Computed values

HSE gives PtS (P42/m) (+1.5% shear strain between [100] and [001]) a computed smallest direct gap of 1.369 eV, an energy relative to the unstrained cell of 0.603 meV/atom and a shear stress of 0.755 GPa. When unstrained PtS (P42/mmc) is measured, the optical gap is 0.8 eV (300 K, direct). HISS gives tellurobismuthite (Bi2Te3) (uniaxial [0001] strain of +2.4%, laterally clamped) a computed smallest direct gap of 1.130 eV and a hole mass (harmonic mean over directions) of 0.269 m_e. In experiments on unstrained Bi2Te3 (R-3m), the smallest direct gap is 0.18 eV and the hole mass is 0.21 m_e (300 K). HSE gives As2CdSn (Ama2, No. 40) (-0.75% isotropic strain within the (001) plane) (remark: doubtful) a computed smallest direct gap of 0.251 eV. Measurements on unstrained As2CdSn (chalcopyrite, I-42d) find a band gap of 0.26 eV (0 K). LDA gives HfSe4Sn (P-3m1, No. 164) (-1% isotropic strain within the (0001) plane) (remark: doubtful: the gap is so narrow that the bands may be crossed or inverted) a computed smallest direct gap of 0.773 eV. B3PW91 predicts that hexagonal La2O2S (P-3m1) (+3% biaxial strain in the (0001) plane) has a computed smallest direct gap of 5.078 eV. HSE03 gives NaSrHgBi (F-43m) (-4.5% biaxial strain in the (001) plane) a computed smallest direct gap of 0.386 eV and a hole mass (harmonic mean over directions) of 0.140 m_e. DD-PBE0 gives C12H10Cl2ZnN2O4 (P-1, No. 2) ([100] axis strained uniaxially by -3%) a computed smallest direct gap of 5.466 eV. HSE06+D3 gives α-N (Pa-3) (remark: doubtful: the pseudopotential, basis or grid may have caused an error) a computed smallest direct gap of 9.608 eV and a hole mass (harmonic mean over directions) of 9.106 m_e. Experimentally, N2 (Pa-3) has an optical gap of 8.5 eV (film, 6 K, VUV absorption). vdW-DF3-opt2 predicts that Ca5Ni2S12Sr3 (R32, No. 155) has a computed smallest direct gap of 0.397 eV. HSE06+D3 gives C9H4IN3S2 (P2_1/c, No. 14) a computed smallest direct gap of 2.553 eV. HSE predicts that ordered Mg0.5Zn0.5O (P3m1, No. 156) (uniaxial [11-20] strain of +3%, laterally clamped) has a computed smallest direct gap of 3.383 eV. Measurements on Mg0.5Zn0.5O (alloy, P63mc) find a band gap of 4.5 eV (film). r²SCAN predicts that Cu2In2SSe3 (P1) (remark: doubtful: the gap is so narrow that the bands may be crossed or inverted) has a computed smallest direct gap of 0.137 eV. Experimentally, CuInSe1.5S0.5 (alloy, I-42d) has a band gap of 1.1 eV (film, 295 K, optical transmission).